First-principles data

compound; symmetry; system; method; remark; result; experiment
RuAl; P4/mmm; -; PBEsol; -; "polycrystalline shear wave velocity 3.790 km s⁻¹; elastic Debye temperature θD 532.0 K"; -
Ti6AgGe; P-6m2; -; PBEsol; -; lowest q = 0 optical phonon frequency ν_opt (minus sign if imaginary) 114.3 cm-1; -
h-BN; P63/mmc, no. 194; [1-100] axis strained uniaxially by +1.5%; r²SCAN+rVV10; -; V/N 8.9 Å3/atom; unstrained BN (P63/mmc): volume 9.04 Å³/atom (diffraction)
NaZnSb; P63/mmc; -; HSE06; -; "computed minimum direct energy gap 1.548 eV; harmonic mean of the directional hole effective masses 0.162 mₑ"; -
Hf2TaC3; P-3m1; -; HSE06; -; computed band-gap energy 0.00 eV; -
rhombohedral GaAu2Sb; R3m, no. 160; -; WC; -; "N(E) within ~0.2 eV of EF 0.358 states/eV per atom; average band velocity magnitude at EF 10.19 10⁵ m/s"; -
monoclinic Zn2CaK2Te4; C2/m, no. 12; -; MACE-MPA-0 (machine-learned potential); without LO-TO splitting; maximum zone-center phonon frequency (no LO-TO splitting) 186 cm-1; -
orthorhombic Ni2Sc2Si; Immm, no. 71; -; MS1; -; N(E) within ~0.2 eV of EF 0.744 states/eV per atom; -
rhombohedral KCsBrI; R3m, no. 160; -; PBEsol; -; computed band-gap energy 3.82 eV; -
hexagonal La2O3; P-3m1, no. 164; [1-100] axis strained uniaxially by +2%; mTASK; -; computed band-gap energy 5.45 eV; unstrained La2O3 (P-3m1): band gap 5.4 eV (single crystal, optical absorption edge)
cubic AlCoRuMn; F-43m, no. 216; -; r2SCAN; without LO-TO splitting; maximum zone-center phonon frequency (no LO-TO splitting) 341 cm-1; -
cubic BiAgSrBa; F-43m, no. 216; at p = 6 GPa; GAM; -; lowest q = 0 optical phonon frequency ν_opt (minus sign if imaginary) 77.41 cm-1; -
tetragonal WHf2Zr; P4/mmm, no. 123; -; r2SCAN; -; V/N 20.6 Å3/atom; -
tetragonal Sb3S2; I4/mmm, no. 139; -; r²SCAN+rVV10; without LO-TO splitting; maximum zone-center phonon frequency (no LO-TO splitting) 217 cm-1; -
InGa3P3Sb; R3m; -; LDA; -; lowest q = 0 optical phonon frequency ν_opt (minus sign if imaginary) 44.47 cm-1; -
CaF2-type NiSi2; -; +0.75% isotropic strain within the (110) plane; HSE06; -; computed band-gap energy 0.00 eV; -
orthorhombic In2SrO4; Ama2, no. 40; -; LDA; doubtful: it includes the strain energy of another functional's geometry; ΔEf -2.04 eV/atom; -
tetragonal Al4Sc5La; P4/mmm, no. 123; -; HISS; -; N(E) within ~0.2 eV of EF 0.411 states/eV per atom; -
orthorhombic Zn2HgCdSe4; Amm2, no. 38; -; r2SCAN; without LO-TO splitting; maximum zone-center phonon frequency (no LO-TO splitting) 199 cm-1; -
tetragonal PbSe2; P42/mnm, no. 136; -; vdW-DF3-opt2; without LO-TO splitting; maximum zone-center phonon frequency (no LO-TO splitting) 148 cm-1; -
monoclinic AlGaIn3P5; Cm, no. 8; -; PBEsol; -; bulk modulus B 74 GPa; -
tetragonal GaCo2Sc3; P4/mmm, no. 123; [001] axis strained uniaxially by -3.6%; r2SCAN; -; mean lateral strain ε_lat 1.176 %; -
trigonal TiLiRbF6; P312, no. 149; -; HSE06; -; computed minimum direct energy gap 7.297 eV; -
orthorhombic MoV; Cmmm, no. 65; -; PET-OMAD-S (machine-learned potential); -; bulk modulus B 217 GPa; -